First-principles data

[r2SCAN+rVV10] PdTe15S8O56 [P1, #1]: net moment = 0.00 μB/atom
[r2SCAN] Co13Fe2 [P-1, #2]: net moment = 1.95 μB/atom
[HSE06] NiAs-type MgTe: net moment = 0.00 μB/atom
[r2SCAN] WTiNaRb4O3F9 (10-1) surface [Pm, #6]: surface energy = 0.25 J/m2
[r2SCAN] Ni4SmLa3 [Pmm2, #25], interstitial H atom (remark: 4f moments left out): binding energy of one added H atom = 0.57 eV, volume that one added H atom takes up = 3.5 Å³, change of the cell's net moment with one H atom added = 0.00 μB
[r2SCAN] Ba4Sc3O8 [I4/mmm], (001) surface: ionization energy = 2.57 eV
[r2SCAN+U] CsTlW2O8 [P-3]: energy of formation = -1.94 eV/atom
[r2SCAN+rVV10] CsRbSH2Se [P2_1, #4]: volume = 28.7 Å³/atom
[r2SCAN] Ca2Cs3F7 [I4/mmm, #139]: volume = 20.2 Å³/atom
[r2SCAN] P2O3 [P21/c]: net moment = 0.00 μB/atom
[HSE06] Ru4GeSi5 [Pca21]: net moment = 0.00 μB/atom
[SCAN] MoO3 [I23], interstitial Cu: change of the cell's net moment with one Cu atom added = 0.00 μB
[r2SCAN] Gd8Si4O19 [P1] (remark: the magnetic order is undecided): magnetisation = 0.00 T
[r2SCAN] Ta3Zr2MgC6 [C2/m, #12], slab: large: adsorption energy of H by r2SCAN = -0.48 eV, adsorption energy of S by r2SCAN = -1.23 eV, adsorption energy of H less that of S by r2SCAN = 0.75 eV
[r2SCAN] monoclinic Ni4B3: calculated band gap = 0.00 eV
[r2SCAN] Zn2Ir3Nb [R-3m, #166], NSP calculation: calculated band gap = 0.00 eV
[HSE06] Ni5Zn3GaAs [R3m]: calculated band gap = 0.00 eV
[the study of doping limits (r2SCAN+rVV10, against HSE06's band edges)] HgSr2O3 [R-3m, #166]: p-type doping limit above the valence-band top = 0.10 eV
[r2SCAN] NbTaLaCsO7 [Cm, #8]: density = 6.33 g/cm³, cohesive energy = 6.70 eV/atom
[r2SCAN] PtRuFeGe (012) surface [Pmn2_1, #31]: surface energy = 1.40 J/m2
[learned potential, on a structure that it relaxed and DFT didn't] Zr2CaON2 (001) surface [P4/nmm, #129], slab: large: adsorption energy of H by a learned potential, on a structure that it relaxed and DFT didn't = -0.28 eV
[r2SCAN] Ti2Au4N [P-3m1], no spin: density = 13.93 g/cm³, cohesive energy = 4.69 eV/atom, states at Fermi level = 0.494 per eV per atom
[HSE06] AlAuF8 [C2/m, #12]: calculated least direct gap = 3.61 eV
[r2SCAN] Sn2Pd [F-43m, #216]: shear modulus = 20 GPa, Young's modulus = 55 GPa
[r2SCAN] Bi24V2O41 [C2]: net moment = 0.00 μB/atom
[HSE06] Li3BiZn2O6 [C2/m]: calculated least direct gap = 3.38 eV, calculated band gap with spin-orbit coupling = 3.31 eV, density = 6.29 g/cm³, energy above competing phases = 28 meV/atom
[HSE06] NaLi5Ga8Sb2Te12 [P1]: calculated band gap = 1.95 eV
[r2SCAN] anhydrous carnotite (VUKO6): volume = 15.9 Å³/atom; vs observed: volume 15.65 Å³/atom (diffraction)
[r2SCAN] Mo6ThSe8 [R-3, #148]: volume = 20.8 Å³/atom
[r2SCAN] YCa3O3N [I-42m, #121]: bulk modulus = 120 GPa
[r2SCAN+U] Mo6FeY17O36 [P1, #1]: energy of formation = -3.36 eV/atom
[HSE06] Y4As2Se3 [C2/m, #12]: calculated least direct gap = 1.28 eV, calculated band gap with spin-orbit coupling = 0.78 eV